Calculated properties

Crystal & Space group & Theory & Remark & Cell volume per atom [A^3/atom] & measured \\
\hline
orthorhombic barium carbonate & Pnma & BLYP & - & 16.4 & volume = 15.23 Å³/atom (diffraction) \\
zircon-type ScPO4 & I41/amd & SCAN & - & 10.4 & volume = 10.43 Å³/atom (diffraction) \\
Sr4V2O4(Se2O5)(SeO3)4 & Fdd2 & revTPSS & - & 15.4 & volume = 14.90 Å³/atom (296 K, diffraction) \\
orthorhombic zinc germanium dinitride & Pna21 & OFR2 & - & 11.3 & volume = 11.40 Å³/atom (diffraction) \\
monoclinic Hg3Tl2Te4 & C2/c & rev-vdW-DF2 & - & 32.6 & volume = 31.42 Å³/atom (293 K, diffraction) \\
orthorhombic CdTmCsTe3 & Cmcm & r2SCAN+D4 & - & 37.0 & volume = 36.54 Å³/atom (293 K, diffraction) \\
L12 Ni3Fe & - & PBE+D3 & - & 10.8 & volume = 11.14 Å³/atom (diffraction) \\
orthorhombic Ga2Ru & Fddd & PBE+D3 & - & 14.0 & - \\
tetragonal CsAuI3 perovskite & I4/mmm & r2SCAN0 & - & 43.3 & volume = 41.49 Å³/atom (297 K, diffraction) \\
magnesite (magnesium carbonate) & - & DFT-LDA & - & 8.9 & volume = 9.30 Å³/atom (diffraction) \\
tetragonal thallium indium selenide & - & DFT (PBEsol) & - & 27.1 & volume = 27.77 Å³/atom (diffraction) \\
hexagonal W5B21 & P63/m & vdW-DF2 & - & 8.9 & - \\
RhSn2 & I4/mcm & r2SCAN+D3 & - & 19.4 & volume = 19.25 Å³/atom (diffraction) \\
K2Si2O5 & Cc & BLYP & it relaxed far from the starting structure & 16.5 & volume = 15.15 Å³/atom (150 K, diffraction) \\
perovskite KMgF3 & Pm-3m & LAK & - & 12.5 & volume = 12.67 Å³/atom (diffraction) \\
Bi12GeO20 & I23 & DFT-LDA & - & 15.1 & volume = 15.82 Å³/atom (diffraction) \\